{"formula": "W3NbSi8", "sg": "P2/m", "xc": "r²SCAN", "theoretical bandgap energy [eV]": 0.0}
{"formula": "Al4Se3S", "sg": "#156", "case": "+2.4% (0001) biaxial strain", "xc": "r2SCAN+D3(BJ)", "theoretical bandgap energy [eV]": 1.4}
{"formula": "cadmium monoxide", "sg": "#216", "xc": "PBE0", "theoretical bandgap energy [eV]": 1.5, "lab value": "CdO (Fm-3m): optical gap 2.1 eV (mostly optical data, may exceed electronic gap)"}
{"formula": "TaNb5As3P3", "sg": "Cm", "xc": "RPBE", "theoretical bandgap energy [eV]": 0.0}
{"formula": "CoPtSi4", "sg": "#166", "case": "in the CoNiSi4 lattice", "xc": "GGA-PBE", "theoretical bandgap energy [eV]": 0.0}
{"formula": "Ge2BiSbTeSe4", "sg": "#8", "case": "-3.6% (100) biaxial strain", "xc": "HSE06@PBE", "theoretical bandgap energy [eV]": 0.4}
{"formula": "Cs4ZnPAs", "sg": "#160", "xc": "r²SCAN", "theoretical bandgap energy [eV]": 1.1}
{"formula": "MgTiGeO5", "sg": "Amm2", "xc": "HSEsol", "theoretical bandgap energy [eV]": 4.4}
{"formula": "Hf2ZrSSe5", "sg": "#156", "case": "biaxially strained by +1.6% in the (0001) plane, cell otherwise fixed", "xc": "PBE+D3(BJ)", "theoretical bandgap energy [eV]": 0.4}
{"formula": "HfSnS4", "sg": "P3m1", "case": "+2% biaxial strain in the (0001) plane, other dimensions held", "xc": "GW (G₀W₀@LDA)", "theoretical bandgap energy [eV]": 2.0}
{"formula": "SnSc2Te4", "case": "sheet", "xc": "revPBE", "theoretical bandgap energy [eV]": 0.5}
{"formula": "PbHfS3", "sg": "Pnma", "case": "-1% uniaxial strain along [010]", "xc": "HSE06@PBE", "theoretical bandgap energy [eV]": 2.4}
{"formula": "RbYOTe", "sg": "#25", "case": "-0.75% (001) biaxial strain", "xc": "GGA-PBEsol", "remark": "doubtful: the gap is so narrow that the bands may be crossed or inverted", "theoretical bandgap energy [eV]": 0.1}
{"formula": "CdZnSe2", "sg": "#115", "xc": "HSE06@PBE", "theoretical bandgap energy [eV]": 1.7, "lab value": "CdZnSe2 (alloy, F-43m): band gap 2.1 eV (experimental value quoted from Adachi's 2009 compilation)"}
{"formula": "PbSrHf2O6", "sg": "#225", "xc": "PBEsol0", "theoretical bandgap energy [eV]": 5.2}
{"formula": "K2CuBiBr6", "sg": "Fm-3m", "case": "at 4 GPa", "xc": "GGA-PBE", "theoretical bandgap energy [eV]": 0.5}